Computed values

Formula  Symmetry  System  expt.  Theory  Result
ordered Ge₀.₄Si₀.₆  Cm  at 1 GPa  -  PBE  cell parameter a 13.03 Å; unit-cell parameter b 3.936 Å; lattice parameter c 9.629 Å; density 3.547 g/cm³; average nearest-neighbor distance ⟨dNN⟩ 2.384 Å; minimum first-shell coordination distance d_min of Si 2.355 Å
Sc₅AlIn₂N₈  P2  -0.75% biaxial strain in the (001) plane  -  PBEsol  cell parameter a 5.449 Å; unit-cell parameter b 6.258 Å; lattice parameter c 5.506 Å; density 5.559 g/cm³; average nearest-neighbor distance ⟨dNN⟩ 2.169 Å; minimum first-shell coordination distance d_min of In 2.259 Å
ordered WSe₀.₅Te₁.₅  P3m1  at 6 GPa  -  PBE+D3(BJ)  cell parameter a 3.365 Å; lattice parameter c 12.95 Å; density 10.85 g/cm³; average nearest-neighbor distance ⟨dNN⟩ 2.638 Å
SnS₂  -  freestanding sheet  -  LDA  cell parameter a 3.610 Å; average nearest-neighbor distance ⟨dNN⟩ 2.549 Å; out-of-plane distance between the outermost atoms 2.934 Å; minimum first-shell coordination distance d_min of Sn 2.549 Å; d_max from Sn to its first coordination shell 2.549 Å
FeNiB₂  Pmc2₁  -  -  PBEsol  cell parameter a 3.039 Å; unit-cell parameter b 3.902 Å; lattice parameter c 5.179 Å; density 7.363 g/cm³; average nearest-neighbor distance ⟨dNN⟩ 1.950 Å; minimum first-shell coordination distance d_min of Ni 2.070 Å
B1 KI  -  -  a = 7.05 Å (298 K), density = 3.128 g/cm³ (cubic, single crystal, 300 K)  PBEsol  cell parameter a 7.015 Å; density 3.195 g/cm³; average nearest-neighbor distance ⟨dNN⟩ 3.507 Å; minimum first-shell coordination distance d_min of K 3.507 Å; d_max from K to its first coordination shell 3.507 Å
B2 RuAl  Pm-3m  +1% biaxial strain in the (111) plane  unstrained RuAl (Pm-3m): a = 2.992 Å (quoted from Fleischer et al.); unstrained RuAl (CsCl type (B2), Pm-3m): density = 7.87 g/cm³ (theoretical density)  PBEsol  cell parameter a 2.990 Å; density 7.960 g/cm³; average nearest-neighbor distance ⟨dNN⟩ 2.561 Å; minimum first-shell coordination distance d_min of Ru 2.561 Å; d_max from Ru to its first coordination shell 2.598 Å; ε⊥ (normal to the (111) plane) -0.608 %
Co₆Pd  P3̄m1  -  -  PBEsol  cell parameter a 2.519 Å; lattice parameter c 28.19 Å; density 9.863 g/cm³; average nearest-neighbor distance ⟨dNN⟩ 2.429 Å; minimum first-shell coordination distance d_min of Pd 2.519 Å; d_max from Pd to its first coordination shell 2.636 Å
SrFe₂ZrO₆  Imm2  +1% biaxial strain in the (001) plane  -  PBEsol  cell parameter a 5.477 Å; unit-cell parameter b 7.560 Å; lattice parameter c 5.256 Å; density 5.898 g/cm³; average nearest-neighbor distance ⟨dNN⟩ 1.988 Å; minimum first-shell coordination distance d_min of Fe 1.873 Å
Ta3NbC4  Cmmm  +3% uniaxial strain along [001]  -  PBE  cell parameter a 6.268 Å; unit-cell parameter b 8.935 Å; lattice parameter c 3.260 Å; density 12.44 g/cm³; average nearest-neighbor distance ⟨dNN⟩ 2.231 Å; minimum first-shell coordination distance d_min of Nb 2.244 Å
NbTi3O8  C2/m  -1.2% biaxial strain in the (100) plane  -  r²SCAN  cell parameter a 9.466 Å; unit-cell parameter b 5.900 Å; lattice parameter c 4.608 Å; density 4.704 g/cm³; average nearest-neighbor distance ⟨dNN⟩ 1.967 Å; minimum first-shell coordination distance d_min of Nb 1.987 Å
Mg2CdZn5O8  Cm  -  -  r²SCAN  cell parameter a 21.83 Å; unit-cell parameter b 3.287 Å; lattice parameter c 5.711 Å; density 5.167 g/cm³; average nearest-neighbor distance ⟨dNN⟩ 1.982 Å; conventional-cell β 105.0 °